According to r2SCAN meta-GGA, a neutral B interstitial in ZrCu3 in C2/m (36-atom cell, Cu-rich) has a formation energy of 0.59 eV.
According to r2SCAN meta-GGA, Pt₅Se₄ (platinum selenide) in P2₁/c, monoclinic has a density of states within about 0.4 eV of the Fermi level of 0.307 states/eV per atom.
According to r2SCAN meta-GGA, a (110)-oriented surface of Hf₃ZrFe₄ intermetallic in P4/mmm, tetragonal (6.6 Å thick) has a work function of 4.40 eV.
According to HISS, Hg substituting for Cd in Ag2CdSiS4 in Pmn21 (1 in 4) has a calculated widest gap near the Fermi level of 2.561 eV and a calculated gap between filled and empty levels of 2.561 eV. When undoped Ag2CdSiS4 (Pmn21) is measured, the band gap is 2.56 eV (powder, diffuse reflectance).
At the DFT (PBEsol) level, a film with its surfaces parallel to the (110) planes of WIr intermetallic (≈8-Å-thick layer) shows a work function of 4.63 eV.
At the r2SCAN meta-GGA level, a neutral O vacancy in K2NiPbN6O12 in Fm-3 (44-atom cell) shows a mean outward shift of the defect site's first shell of neighbours of -0.081 Å and a largest shift of a host atom of 0.132 Å.
At the optPBE-vdW level, a (110)-oriented surface of PtNiGa intermetallic in C2/m, monoclinic (10.2 Å thick) shows a calculated band gap of 0.00 eV.
At the r2SCAN meta-GGA level, a neutral Mn-on-Pd antisite in SrPdMnGe2 in I-4m2 (25-atom cell) shows a mean outward shift of the defect site's first shell of neighbours of -0.003 Å and a largest shift of a host atom of 0.060 Å.
At the HSE12 level, HfS₂Br₂ in C2/m, monoclinic shows a calculated band gap of 2.92 eV.
According to DFT (PBEsol), a neutral zinc vacancy (V(Zn)) (site 1 of 2) in MgCdZn₂Te₄ (magnesium cadmium zinc telluride) in Pm, monoclinic (simulation box of 32 atoms) (remark: doubtful: the moment doesn't fit the electron count, so bands are partly filled on this k-mesh) has a net spin moment of the cell of 0.501 μB and a largest spin moment on one atom of 0.047 μB.
At the HSE06 hybrid DFT level, a (100)-oriented surface of K₃InBr₄ (potassium indium bromide) in I4/mmm, tetragonal (13.1 Å thick) shows an ionization energy of 5.10 eV.
At the BLYP level, a (100)-oriented surface of K₃OBr in P4/mbm, tetragonal (18.2 Å thick) shows a calculated band gap of 0.62 eV.
At the DFT (PBEsol) level, sulfur on the oxygen site (S(O)) (site 2 of 5) in Y₃WO₇ (yttrium tungsten oxide) in C222₁, orthorhombic (substituted fraction x = 1/28) shows a density of states within about 0.4 eV of the Fermi level of 0.073 states/eV per atom.
According to HSE06 hybrid DFT, aluminum on the tin site (Al(Sn)) (12-fold site) in Y₂Sn₃Sb (yttrium tin antimonide) in I4₁/amd, tetragonal (substituted fraction x = 1/12) has a density of states within about 0.4 eV of the Fermi level of 0.326 states/eV per atom.
According to r2SCAN meta-GGA, the (100) surface of YSeF in P4/nmm (11.5 Å film) has a calculated band gap of 1.99 eV.
According to HSE06 hybrid DFT, Mg₂CdZnO₄ (magnesium cadmium zinc oxide) in Pm, monoclinic has a calculated widest gap near the Fermi level of 2.765 eV and a calculated gap between filled and empty levels of 2.765 eV.